At the PET-OMat-S (machine-learned potential) level, Ni3Ir3FeMn (space group P-4m2, #115) shows a formation energy of -0.11 eV per atom.
At the r2SCAN level, Be4CdS3Se2 (space group R3m, #160) shows a mean electron effective mass of 0.54 electron masses.
At the PBEsol level, Ru2Si (space group Pnma) (+1% biaxial strain in the (100) plane) shows a density of states within about 0.4 eV of the Fermi level of 0.794 states/eV per atom, an energy relative to the unstrained cell of 4.075 meV/atom and a mean in-plane stress, positive in tension of 4.962 GPa.
According to PBEsol, a sheet of WTe2 (-1% biaxial strain in its plane) has a mean distance to the nearest neighbour of 2.728 Å, a height between the outermost atoms of 4.192 Å, a shortest distance from W to its first shell of neighbours of 2.695 Å and a longest distance from W to its first shell of neighbours of 2.798 Å.
According to PET-OMat-S (machine-learned potential), magnesium orthotitanate (space group P4_122, #91) ((001) in-plane biaxial strain of -4.5%) has an energy relative to the unstrained cell of 29.33 meV/atom and a mean in-plane stress, positive in tension of -10.01 GPa.
At the PBE+D3(BJ) level, a two-dimensional structure of lead iodide (under an in-plane biaxial strain of +2%) (remark: without LO-TO splitting) shows a highest zone-center phonon frequency of 120 cm⁻¹.
According to PBE, TiBi2MgO6 (space group R-3, #148) ((0001) in-plane biaxial strain of +1%) has a calculated smallest direct gap of 2.454 eV.
According to PBE, SiO2 (space group P3121) (at 9 GPa) has a volume of 11.2 Å³ per atom. Measurements on SiO2 (P3221) at ambient pressure find a volume of 12.55 Å³/atom (diffraction).
According to rev-vdW-DF2, SnSiO4 (space group Cmmm) (+1.5% biaxial strain in the (001) plane) has a calculated smallest direct gap of 1.411 eV.
According to PBEsol, a two-dimensional structure of tin(II) iodide (at the lattice parameters of PbI2) has an ionization potential of 5.92 eV.
At the LDA level, ordered Mg0.5Zn0.5O (space group R-3m, #166) (ε_[0001] = -1.2%, uniaxial) (remark: doubtful) shows a hole mass (harmonic mean over directions) of 1.098 m_e.
According to GFN1-xTB (tight binding), MoWS2Se2 (space group P-6m2, #187) (ε_[1-100] = +1.5%, uniaxial) has a hole mass (harmonic mean over directions) of 1.024 m_e, an energy relative to the unstrained cell of 1.952 meV/atom and a uniaxial stress, positive in tension of 2.256 GPa.
At the MACE-MPA-0 (machine-learned potential) level, NbScCa2O6 (space group Pmm2, #25) (remark: without LO-TO splitting) shows a highest zone-center phonon frequency of 764 cm⁻¹.
According to PBEsol, Be2C (space group Fm-3m) (-1.5% uniaxial strain along [110]) has a volume of 6.6 Å³ per atom. When unstrained Be2C (Fm-3m) is measured, the volume is 6.77 Å³/atom (diffraction).
According to PBE+rVV10L, Zr2CSi (space group R-3m) (at 2 GPa) has a volume of 15.9 Å³ per atom.
At the PBE level, beta-lithium aluminide (space group Fd-3m, #227) (ε_[001] = +1%, uniaxial) shows a density of states within about 0.2 eV of the Fermi level of 0.173 states/eV per atom, a mean Fermi velocity of 5.684 10⁵ m/s, an energy relative to the unstrained cell of 0.158 meV/atom and a uniaxial stress, positive in tension of 0.315 GPa.